Q: What does DFT-HSE06 give for ceria (CeO2) [Fm-3m, cubic] ((001) biaxial strain, ε = -0.5%)?
A: The computed Eg is 3.61 eV.
When unstrained CeO2 (fluorite, Fm-3m) is measured, the band gap is 3.25 eV (powder, diffuse reflectance).

Task: estimate the DFT-r2SCAN result for CdHgSSe [Pmm2, orthorhombic] ((001) biaxial strain, ε = +1.2%).
Answer: longest S–neighbour distance in the first coordination sphere 2.592 Å and perpendicular strain ε⊥ along the (001) normal -1.853 %

Q: What does DFT-PBEsol give for B1 indium phosphide?
A: The B0 is 86 GPa.
Measurements on it find a bulk modulus of 130 GPa (NaCl, high-pressure phase, extrapolated to zero pressure, ADXD).

Q: What does DFT-PBE give for ReSTe [F-43m, cubic] ((001) biaxial strain, ε = +1.5%)?
A: The volume per atom is 22.4 Å³ per atom.
Measurements on unstrained ReSTe (F-43m) find a volume of 21.11 Å³/atom (296 K, diffraction).